Simulation summary

In the lab, Yb3Pt4 (R-3) shows a = 12.888, c = 5.629 Å (diffraction).
Q: What does r2SCAN give for rhombohedral Yb3Pt4 in R-3 (remark: doubtful)?
A: The unit-cell edge length a is 13.08 Å.

Q: What does PBEsol give for a thin (110)-oriented layer of AuZn2Ga (film thickness ~7 Å)?
A: The unit-cell edge length a is 4.911 Å, the b lattice parameter is 5.178 Å, the mean distance to the closest neighbouring atom is 2.580 Å and the thickness between the outermost atoms is 5.042 Å.

Task: estimate the r2SCAN result for a Zr substitutional on Nb (Zr_Nb) (site 2 of 2) in trigonal Ta3Nb2Mo2P7 in P3m1 (site fraction 1/6).
Answer: unit-cell edge length a 3.305 Å, cell parameter along the c axis 23.03 Å, average of the 6 shortest interatomic distances from the doping site 2.600 Å and volumetric strain based on volume per atom 0.772 %

Q: What does r²SCAN+D3(BJ) give for Co substituting for Ag in AgNCO in P21/m (1 in 8)?
A: The unit-cell edge length a is 3.303 Å, the b lattice parameter is 6.037 Å, the cell parameter along the c axis is 5.626 Å, the average of the 2 shortest interatomic distances from the doping site is 1.883 Å and the volumetric strain based on volume per atom is -1.686 %.

Task: estimate the PBEsol result for Nb8W2Mo in C2/m.
Answer: unit-cell edge length a 13.36 Å, b lattice parameter 4.562 Å, cell parameter along the c axis 7.048 Å, calculated density 10.81 g/cm³, mean distance to the closest neighbouring atom 2.761 Å and lattice angle β of the conventional cell 120.3 °

Task: estimate the r2SCAN result for Ti2FePd9 in P4/mmm.
Answer: unit-cell edge length a 3.884 Å and cell parameter along the c axis 11.66 Å

Q: What does r2SCAN give for an In substitutional on Pd (In_Pd) (11-fold site) in monoclinic Ca2Pd6Ga in C2/m (site fraction 1/24)?
A: The unit-cell edge length a is 9.710 Å, the b lattice parameter is 5.690 Å, the cell parameter along the c axis is 6.164 Å, the mean distance between the dopant and the closest atom is 2.667 Å and the volumetric strain based on volume per atom is 1.372 %.

Q: What does r2SCAN give for a B substitutional on N (B_N) (site 1 of 2) in monoclinic YHf2N3 in C2/m (site fraction 1/15)?
A: The unit-cell edge length a is 5.706 Å, the b lattice parameter is 9.906 Å, the cell parameter along the c axis is 3.272 Å, the average of the 6 shortest interatomic distances from the doping site is 2.328 Å and the volumetric strain based on volume per atom is 1.640 %.

Q: What does r2SCAN give for Cs substituting for Ba (site 2 of 2) in Ba3W2O9 in R-3m (1 in 6)?
A: The unit-cell edge length a is 5.764 Å, the cell parameter along the c axis is 21.51 Å, the average of the 12 shortest interatomic distances from the doping site is 3.041 Å and the volumetric strain based on volume per atom is 3.714 %.

Q: What does r2SCAN give for rhombohedral Sc2Rh4ZnSn in R-3m?
A: The unit-cell edge length a is 4.444 Å, the cell parameter along the c axis is 21.80 Å, the calculated density is 9.159 g/cm³, the mean distance to the closest neighbouring atom is 2.672 Å and the minimum interatomic distance is 2.631 Å.

Task: estimate the r2SCAN result for tetragonal IrCo2Al in P4/mmm.
Answer: unit-cell edge length a 2.621 Å, cell parameter along the c axis 6.925 Å, calculated density 11.76 g/cm³, mean distance to the closest neighbouring atom 2.529 Å and minimum interatomic distance 2.521 Å

Task: estimate the r2SCAN result for orthorhombic Ca5Zn2Al in Fmmm.
Answer: unit-cell edge length a 11.11 Å, b lattice parameter 11.12 Å and cell parameter along the c axis 15.45 Å

As measured, Ag5Pb2O6 (P-31m) has a = 5.932, c = 6.41 Å (hexagonal layered, Kagome silver layers, powder, diffraction).
Q: What does r2SCAN give for trigonal Ag5Pb2O6 in P-31m?
A: The unit-cell edge length a is 5.945 Å and the cell parameter along the c axis is 6.468 Å.

Q: What does r2SCAN give for O substituting for F (site 1 of 2) in AgBF4 in Cmcm (1 in 24)?
A: The unit-cell edge length a is 6.947 Å, the b lattice parameter is 6.334 Å, the cell parameter along the c axis is 7.071 Å, the mean distance between the dopant and the closest atom is 1.420 Å and the volumetric strain based on volume per atom is -2.235 %.

Task: estimate the r2SCAN result for Zr substituting for Nb in NbMoAl6 in C2/m (1 in 4).
Answer: unit-cell edge length a 9.275 Å, b lattice parameter 3.894 Å, cell parameter along the c axis 7.518 Å, average of the 12 shortest interatomic distances from the doping site 2.840 Å and volumetric strain based on volume per atom 1.014 %

Task: estimate the r2SCAN result for hexagonal Sc6MoAs2 in P-62m.
Answer: unit-cell edge length a 7.309 Å and cell parameter along the c axis 4.017 Å